Simulation summary

PdAg2Au2 [P-1] by r²SCAN => cell volume per atom 16.9 Å³/atom
Ag2In2SeS3 [C2] by r²SCAN => cell volume per atom 25.4 Å³/atom
Cu4Sn7S16 [R-3m] by r²SCAN+rVV10 => cell volume per atom 21.1 Å³/atom
Pr2Sn3Bi [Cmmm] by r²SCAN => cell volume per atom 29.9 Å³/atom
Ca4TiN4 [P-1] by r²SCAN+rVV10 => cell volume per atom 15.5 Å³/atom; vs experiment: volume = 15.77 Å³/atom (diffraction)
Ca2Ge3O8 [C2/m] by r²SCAN => cell volume per atom 11.7 Å³/atom
Y6GaTe3S2 [C2/m] by r²SCAN+rVV10 => cell volume per atom 25.7 Å³/atom
LaGd3Mo6O24 [P1] by r²SCAN => cell volume per atom 14.1 Å³/atom
GdSbTe3 [R3m] by r²SCAN+rVV10 => cell volume per atom 33.7 Å³/atom
BaNiAs2 [Cmcm] by r²SCAN => cell volume per atom 21.6 Å³/atom
Ba2In2Sb3 [C2/m] by r²SCAN+rVV10 => cell volume per atom 35.5 Å³/atom
Hf15MoO32 [P1] by r²SCAN => cell volume per atom 11.5 Å³/atom